{"compound": "tetragonal AgAuO", "space_group": "P4/mmm", "system": "at p = 2.5 GPa", "method": "PBE+D3(BJ)", "D(E) averaged from about 0.2 eV below to about 0.2 eV above EF [states/eV per atom]": 0.232, "average band velocity magnitude at EF [10⁵ m/s]": 7.754}
{"compound": "AlInN2", "space_group": "P4/mmm", "method": "PET-MAD-S 1.6 (machine-learned potential)", "C44 [GPa]": 197.6, "Poisson's ratio (Voigt–Reuss–Hill average)": 0.233, "vL (polycrystal) [km/s]": 7.925, "polycrystalline transverse sound velocity [km/s]": 4.674, "θD from the mean sound velocity [K]": 701.3}
{"compound": "MnBr2", "space_group": "C2/m", "method": "DFT-LDA", "V/N [Å³ per atom]": 24}
{"compound": "orthorhombic TaVO5", "space_group": "Pmn21", "method": "DFT (PBE)", "remark": "without LO-TO splitting", "top zone-centre optical mode [cm-1]": 959}
{"compound": "trigonal Ge3C", "space_group": "P3m1", "method": "GFN1-xTB (tight binding)", "B0 [GPa]": 95}
{"compound": "monoclinic ordered W0.5Mo0.5N", "space_group": "Cc", "system": "+1.5% (010) biaxial strain", "method": "DFT (PBEsol)", "V/N [Å³ per atom]": 10}
{"compound": "B2 MgSc", "space_group": "Pm-3m", "system": "+0.8% uniaxial strain along [110]", "method": "r2SCAN meta-GGA", "D(E) averaged from about 0.2 eV below to about 0.2 eV above EF [states/eV per atom]": 1.069, "average band velocity magnitude at EF [10⁵ m/s]": 3.685, "E_strain [meV/atom]": 0.317, "stress along the uniaxial loading direction (positive for tension) [GPa]": 0.622}
{"compound": "rhombohedral GeC", "space_group": "R-3m", "method": "GFN1-xTB (tight binding)", "lowest zone-center optical phonon frequency (negative if imaginary) [cm-1]": 129.6}
{"compound": "rhombohedral RbYS2", "space_group": "R-3m", "system": "+2% (11-20) biaxial strain, out-of-plane dimension fixed", "method": "DFT (PBE)", "remark": "without LO-TO splitting", "top zone-centre optical mode [cm-1]": 253}
{"compound": "TaS2", "system": "sheet", "method": "DFT (PBE)", "work function Φ [eV]": 5.9}
{"compound": "Mo2ZrTiN4", "space_group": "Pmm2", "method": "PET-OMat-S (machine-learned potential)", "lowest zone-center optical phonon frequency (negative if imaginary) [cm-1]": -162.0}
{"compound": "MgScSe2I", "space_group": "I-4m2", "method": "DFT (PBEsol)", "hole effective mass (harmonic mean over directions) [m_0]": 1.166, "modulus of rigidity (Hill average) [GPa]": 12.46, "VRH-averaged elastic modulus E [GPa]": 34.15, "C11 [GPa]": 53.16, "C12 [GPa]": 29.32}
{"compound": "hexagonal Be", "space_group": "P63/mmc", "system": "+0.8% (0001) biaxial strain", "method": "PET-OMAD-S (machine-learned potential)", "E_strain [meV/atom]": 0.878, "mean in-plane stress (negative in compression) [GPa]": 2.205}
{"compound": "nantokite (CuCl)", "method": "DFT (PBE)", "V/N [Å³ per atom]": 20, "lab value": "volume 19.90 Å³/atom (diffraction)"}
{"compound": "cubic ordered In0.75Ga0.25P", "space_group": "P-43m", "system": "at the lattice parameters of In3GaAs4", "method": "WC", "remark": "doubtful: the gap is so narrow that the bands may be crossed or inverted", "theoretical VBM–CBM gap [eV]": 0.1, "lab value": "In0.75Ga0.25P (P63mc): band gap 1.6 eV (nanostructure, 10 K, photoluminescence assigned to band-to-band emission)"}
{"compound": "H2HgSnO4", "space_group": "Pmc21", "system": "+1% biaxial strain in the (001) plane", "method": "r2SCAN meta-GGA", "V/N [Å³ per atom]": 11}